Crystal  Symmetry  System  Functional  Remark  Result  experiment
α-lithium aluminium oxide  R3̄m, #166  -  GGA-PBEsol  -  elastic stiffness coefficient c13 30.71 GPa; elastic stiffness coefficient c33 256.0 GPa; elastic stiffness coefficient c44 65.11 GPa; Poisson's ratio (Voigt–Reuss–Hill average) 0.208; longitudinal acoustic velocity (polycrystalline average) 9.254 km/s; polycrystalline shear wave velocity 5.622 km/s  -
strontium disilicide (SrSi₂)  P3̄m1, #164  -  GGA-PBEsol  -  elastic stiffness coefficient c13 33.64 GPa; elastic stiffness coefficient c33 68.29 GPa; elastic stiffness coefficient c44 46.96 GPa; Drude plasma energy ħω_p averaged over directions 3.462 eV; ωp (basal plane) 3.730 eV; bare c-axis plasma frequency ωp,c 2.853 eV  -
breithauptite (nickel monoantimonide)  P6₃/mmc, #194  -  GGA-PBEsol  -  elastic stiffness coefficient c13 89.99 GPa; elastic stiffness coefficient c33 199.6 GPa; elastic stiffness coefficient c44 70.18 GPa; Poisson's ratio (Voigt–Reuss–Hill average) 0.309; longitudinal acoustic velocity (polycrystalline average) 4.792 km/s; polycrystalline shear wave velocity 2.518 km/s  -
SnCu₂In  P6̄m2, #187  -  GGA-PBEsol  -  elastic stiffness coefficient c13 65.73 GPa; elastic stiffness coefficient c33 151.2 GPa; elastic stiffness coefficient c44 56.92 GPa; Drude plasma energy ħω_p averaged over directions 7.880 eV; ωp (basal plane) 8.335 eV; bare c-axis plasma frequency ωp,c 6.879 eV  -
NiAs-type nickel bismuthide  -  -  GGA-PBEsol  -  elastic stiffness coefficient c13 83.19 GPa; elastic stiffness coefficient c33 155.9 GPa; elastic stiffness coefficient c44 56.20 GPa; Poisson's ratio (Voigt–Reuss–Hill average) 0.317; longitudinal acoustic velocity (polycrystalline average) 3.738 km/s; polycrystalline shear wave velocity 1.937 km/s  -
SnPd₂Au  P6̄m2, #187  -  GGA-PBEsol  doubtful: it relaxed to a cell whose proportions differ from the given one's by over 8%  elastic stiffness coefficient c13 143.4 GPa; elastic stiffness coefficient c33 247.1 GPa; elastic stiffness coefficient c44 62.77 GPa; Drude plasma energy ħω_p averaged over directions 5.150 eV; ωp (basal plane) 5.003 eV; bare c-axis plasma frequency ωp,c 5.431 eV  -
GaScPAs  R3m, #160  -  GGA-PBEsol  -  elastic stiffness coefficient c13 48.19 GPa; elastic stiffness coefficient c33 122.2 GPa; elastic stiffness coefficient c44 0.50 GPa; Poisson's ratio (Voigt–Reuss–Hill average) 0.437  -
ZnBeS₂  P4̄m2, #115  -  GGA-PBEsol  -  elastic stiffness coefficient c13 67.18 GPa; elastic stiffness coefficient c33 133.3 GPa; elastic stiffness coefficient c44 60.66 GPa; Poisson's ratio (Voigt–Reuss–Hill average) 0.274; longitudinal acoustic velocity (polycrystalline average) 6.565 km/s; polycrystalline shear wave velocity 3.664 km/s  -
SnAuPdSb  P3m1, #156  -  r²SCAN  -  elastic stiffness coefficient c13 69.59 GPa; elastic stiffness coefficient c33 175.9 GPa; elastic stiffness coefficient c44 30.59 GPa; Drude plasma energy ħω_p averaged over directions 6.444 eV; ωp (basal plane) 6.859 eV; bare c-axis plasma frequency ωp,c 5.520 eV  -
MoAgIrRu  P3m1, #156  -  GGA-PBEsol  -  elastic stiffness coefficient c13 134.7 GPa; elastic stiffness coefficient c33 400.4 GPa; elastic stiffness coefficient c44 65.13 GPa; Drude plasma energy ħω_p averaged over directions 6.124 eV; ωp (basal plane) 6.830 eV; bare c-axis plasma frequency ωp,c 4.384 eV  -
GaBNP  P3m1  +2.4% biaxial strain in the (0001) plane  GGA-PBEsol  -  elastic stiffness coefficient c13 39.73 GPa; elastic stiffness coefficient c33 405.7 GPa; elastic stiffness coefficient c44 82.88 GPa; strain energy 16.33 meV/atom; average in-plane stress (σxx + σyy)/2 (tensile > 0) 9.085 GPa; Poisson's ratio (Voigt–Reuss–Hill average) 0.184  -
TaTiCN  P4/mmm, #123  -  DFT-LDA  -  elastic stiffness coefficient c13 129.9 GPa; elastic stiffness coefficient c33 774.4 GPa; elastic stiffness coefficient c44 179.1 GPa; Poisson's ratio (Voigt–Reuss–Hill average) 0.227; longitudinal acoustic velocity (polycrystalline average) 7.776 km/s; polycrystalline shear wave velocity 4.623 km/s  -
LiYTe2  R-3m  -  DFT-LDA  -  elastic stiffness coefficient c13 23.28 GPa; elastic stiffness coefficient c33 62.55 GPa; elastic stiffness coefficient c44 20.79 GPa; Poisson's ratio (Voigt–Reuss–Hill average) 0.251; longitudinal acoustic velocity (polycrystalline average) 3.604 km/s; polycrystalline shear wave velocity 2.077 km/s  -
stishovite (SiO2)  P42/mnm  -  GGA-PBEsol  -  elastic stiffness coefficient c13 186.4 GPa; elastic stiffness coefficient c33 715.4 GPa; elastic stiffness coefficient c44 239.4 GPa; Poisson's ratio (Voigt–Reuss–Hill average) 0.210; longitudinal acoustic velocity (polycrystalline average) 11.63 km/s; polycrystalline shear wave velocity 7.044 km/s  C13 = 192 GPa (single crystal, Brillouin scattering), C33 = 776 GPa (stishovite (rutile structure), 298 K), C44 = 252 GPa (stishovite (rutile structure), 298 K), Poisson's ratio = 0.217 (stishovite, 298 K, isotropic aggregate average from single-crystal elastic constants), longitudinal speed of sound = 11.771 km/s (stishovite, single crystal, 298 K, Hill average from single-crystal constants, Brillouin scattering), transverse speed of sound = 7.36 km/s (stishovite, 298 K, isotropic average from elastic moduli)
Cd₂HgS₃  P3m1, #156  -  GGA-PBEsol  -  elastic stiffness coefficient c13 44.09 GPa; elastic stiffness coefficient c33 94.57 GPa; elastic stiffness coefficient c44 14.73 GPa; Poisson's ratio (Voigt–Reuss–Hill average) 0.373; longitudinal acoustic velocity (polycrystalline average) 3.820 km/s; polycrystalline shear wave velocity 1.721 km/s  -
TiSi₃C₄  P4̄m2, #115  biaxially strained by +1% in the (001) plane  GGA-PBEsol  -  elastic stiffness coefficient c13 134.7 GPa; elastic stiffness coefficient c33 321.1 GPa; elastic stiffness coefficient c44 84.77 GPa; strain energy 2.292 meV/atom; average in-plane stress (σxx + σyy)/2 (tensile > 0) 3.482 GPa; Poisson's ratio (Voigt–Reuss–Hill average) 0.285  -
ordered ZnS₀.₅Te₀.₅  P4̄m2, #115  biaxially strained by +3.6% in the (001) plane  GGA-PBEsol  -  elastic stiffness coefficient c13 44.29 GPa; elastic stiffness coefficient c33 65.88 GPa; elastic stiffness coefficient c44 36.45 GPa; strain energy 12.79 meV/atom; average in-plane stress (σxx + σyy)/2 (tensile > 0) 2.537 GPa; Poisson's ratio (Voigt–Reuss–Hill average) 0.288  -
titanium monoaluminide (TiAl)  P3̄m1, #164  -  GGA-PBEsol  -  elastic stiffness coefficient c13 61.18 GPa; elastic stiffness coefficient c33 239.3 GPa; elastic stiffness coefficient c44 73.37 GPa; Poisson's ratio (Voigt–Reuss–Hill average) 0.257; longitudinal acoustic velocity (polycrystalline average) 7.123 km/s; polycrystalline shear wave velocity 4.076 km/s  TiAl (γ, P4/mmm): Poisson's ratio = 0.238
zinc germanium dinitride (ZnGeN₂)  R3̄m, #166  biaxially strained by +2.4% in the (0001) plane  GGA-PBEsol  -  elastic stiffness coefficient c13 80.71 GPa; elastic stiffness coefficient c33 374.1 GPa; elastic stiffness coefficient c44 43.41 GPa; strain energy 15.95 meV/atom; average in-plane stress (σxx + σyy)/2 (tensile > 0) 11.41 GPa; Poisson's ratio (Voigt–Reuss–Hill average) 0.303  -
CsBi  P4/mmm  -  GGA-PBEsol  -  elastic stiffness coefficient c13 12.06 GPa; elastic stiffness coefficient c33 63.07 GPa; elastic stiffness coefficient c44 20.86 GPa; Poisson's ratio (Voigt–Reuss–Hill average) 0.185; longitudinal acoustic velocity (polycrystalline average) 2.629 km/s; polycrystalline shear wave velocity 1.635 km/s  -
ScYN₂  P3m1, #156  -  GGA-PBEsol  -  elastic stiffness coefficient c13 96.89 GPa; elastic stiffness coefficient c33 201.8 GPa; elastic stiffness coefficient c44 104.9 GPa; Poisson's ratio (Voigt–Reuss–Hill average) 0.339; longitudinal acoustic velocity (polycrystalline average) 6.865 km/s; polycrystalline shear wave velocity 3.386 km/s  -
wurtzite BP  P63mc  -  GGA-PBEsol  -  elastic stiffness coefficient c13 27.69 GPa; elastic stiffness coefficient c33 465.3 GPa; elastic stiffness coefficient c44 133.9 GPa; Poisson's ratio (Voigt–Reuss–Hill average) 0.135; empirical Vickers hardness estimate 24.77 GPa; longitudinal acoustic velocity (polycrystalline average) 11.37 km/s  BP (F-43m): Poisson's ratio = 0.15 (polycrystal, derived from nanoindentation modulus and X-ray bulk modulus); BP (cubic, F-43m): Knoop hardness = 3200 kgf/mm² (298 K)
LiGaSe2  I-42d  -  DFT-LDA  -  elastic stiffness coefficient c13 38.17 GPa; elastic stiffness coefficient c33 58.68 GPa; elastic stiffness coefficient c44 27.17 GPa; Poisson's ratio (Voigt–Reuss–Hill average) 0.319; longitudinal acoustic velocity (polycrystalline average) 3.905 km/s; polycrystalline shear wave velocity 2.014 km/s  -
ordered Mg₀.₅Zn₀.₅O  P4/mmm, #123  biaxially strained by +2.4% in the (001) plane  GGA-PBEsol  -  elastic stiffness coefficient c13 120.2 GPa; elastic stiffness coefficient c33 314.5 GPa; elastic stiffness coefficient c44 112.1 GPa; strain energy 8.067 meV/atom; average in-plane stress (σxx + σyy)/2 (tensile > 0) 6.016 GPa; Poisson's ratio (Voigt–Reuss–Hill average) 0.260  -